Simulation summary

r²SCAN predicts that LiEuPSe₄ (#40) has a spin moment of Eu of 6.85 μB.
In the lab, Y2SiO5 (C2/c) shows a static permittivity of 10.39 (monoclinic, single crystal, along b, 296 K, multi-mode whispering gallery microwave resonator). GGA-PBE predicts that X2-Y2SiO5 (C2/c) has a static permittivity of 12.0.
Experiment gives MgCO3 (R-3c) a C33 of 156 GPa (ultrasonic), a C44 of 54.8 GPa (magnesite, 298 K) and a C66 of 93 GPa (Brillouin scattering). r2SCAN+rVV10 predicts that magnesite (MgCO₃) has an elastic constant C33 of 165 GPa, an elastic constant C44 of 62.2 GPa and an elastic constant C66 of 99.0 GPa.
Experimentally, TlAsSe2 (P21/c) has a volume of 27.29 Å³/atom (293 K, diffraction). r2SCAN0 gives TlAsSe2 (P21/c) a volume of 29.2 Å³/atom.
DFT-LDA predicts that LuCoC2 (Amm2) has an energy of formation of -0.45 eV/atom.
B3LYP predicts that SrIn₂As₂ (#194) has an isotropic shear modulus of 30.5 GPa, an isotropic Young's modulus of 74.1 GPa, an isotropic Poisson's ratio of 0.216, an elastic constant C11 of 86.6 GPa, an elastic constant C12 of 22.6 GPa and an elastic constant C13 of 22.0 GPa.
Measurements on MgH2 (P42/mnm) find a formation enthalpy of -75.3 kJ/mol, or -0.26 eV/atom (298.15 K). vdW-DF3-opt2 predicts that alpha-MgH₂ (#136) has an energy of formation of -0.26 eV/atom.
As measured, LaFeO3 (Pnma) has a = 5.566, b = 7.854, c = 5.555 Å (orthorhombic perovskite, 300 K, Pnma setting, powder XRD, on the paper's own axes). AM05 predicts that orthorhombic LaFeO3 (Pnma) has a lattice constant a of 5.394 Å, a lattice constant b of 7.635 Å and a lattice constant c of 5.433 Å.
Experimentally, AlV4S8 (F-43m) has a = 9.656 Å (X-ray powder diffraction). optB86b-vdW gives AlV₄S₈ (#216) a lattice constant a of 9.598 Å.
Experiment gives IrO2 (P42/mnm) a formation enthalpy of -243 kJ/mol (298 K, Barin thermochemical tables). GGA-PBEsol gives rutile-type IrO₂ an energy of formation of -0.89 eV/atom.
In experiments on NaCl (Fm-3m), the bulk modulus is 24.9 GPa. revTPSS predicts that rock salt NaCl has a bulk modulus of 24 GPa.
Measurements on PbWO4 (I41/a) find a = 5.463, c = 12.055 Å (stolzite). r2SCAN+D3 gives scheelite-type PbWO₄ (remark: D3 may have made this false) a lattice constant a of 5.462 Å and a lattice constant c of 11.954 Å.
AM05 predicts that C15 YbAl₂ has an energy of formation of -0.43 eV/atom.
Experiment gives Cd2GeO4 (Pnma) an optical gap of 3.15 eV (taken as an indirect transition, at an unstated temperature, from photoelectrolysis spectra). DD-RSH-CAM with spin-orbit coupling predicts that olivine-type Cd₂GeO₄ (#62) (with r2SCAN cell and atomic positions) has a computed band gap of 4.29 eV.
As measured, LiN3 (C2/m) has a formation enthalpy of 11 kJ/mol. r²SCAN predicts that LiN₃ (#12) has an energy of formation of -0.16 eV/atom.
Experiment gives Y3Ga5O12 (Ia-3d) a bulk modulus of 175 GPa (garnet, single crystal, from measured elastic constants, Brillouin scattering). DFT-LDA predicts that Y3Ga5O12 (Ia-3d) has a bulk modulus of 185 GPa.
In experiments on ReB2 (P63/mmc), the shear modulus is 273 GPa (hexagonal ReB2 type, 295 K, resonant ultrasound spectroscopy), the Young's modulus is 712 GPa (polycrystal, nanoindentation), the Poisson's ratio is 0.163 (polycrystal, 300 K, resonant ultrasound spectroscopy), the C11 is 674 GPa (hexagonal ReB2 type, 295 K, resonant ultrasound spectroscopy), the C12 is 192 GPa (hexagonal ReB2 type, 295 K, resonant ultrasound spectroscopy) and the C13 is 185 GPa (295 K, resonant ultrasound spectroscopy). r²SCAN gives hexagonal ReB₂ an isotropic shear modulus of 291 GPa, an isotropic Young's modulus of 686 GPa, an isotropic Poisson's ratio of 0.177, an elastic constant C11 of 674 GPa, an elastic constant C12 of 159 GPa and an elastic constant C13 of 126 GPa.
When Cu3Sn (Cmcm) is measured, the volume is 14.27 Å³/atom (293 K, diffraction). r2SCAN+rVV10 predicts that ε-Cu₃Sn (#63) has a volume of 13.8 Å³/atom.
When BiSeI (Pnma) is measured, the formation enthalpy is -0.355 eV per atom (at 298 K, by electromotive force measurements). r2SCAN+rVV10, corrected for spin-orbit coupling gives BiSeI (#62) an energy of formation of -0.40 eV/atom.
HSE06+D3 predicts that ZnCo₂O₄ (#227) has an energy of formation of -1.49 eV/atom.
Measurements on LuNiC2 (Amm2) find a = 3.45, b = 4.479, c = 5.986 Å (295 K, powder X-ray diffraction, on the paper's own axes). rev-vdW-DF2 gives LuNiC₂ (#38) a lattice constant a of 3.440 Å, a lattice constant b of 4.474 Å and a lattice constant c of 5.942 Å.
r2SCAN0 gives Sr₂SnSe₅ (#18) a computed least direct gap of 2.86 eV.
Measurements on Ca2CuO3 (Immm) find a volume of 12.56 Å³/atom (diffraction). rVV10 predicts that Ca2CuO3 (Immm) has a volume of 12.8 Å³/atom.
Experimentally, NdScO3 (Pnma) has a refractive index of 2.15 (film, ellipsometry at 400 nm). RPBE gives NdScO3 (Pnma) (remark: of the electrons alone, at long wavelengths) a refractive index of 2.20 and a birefringence of 0.0627.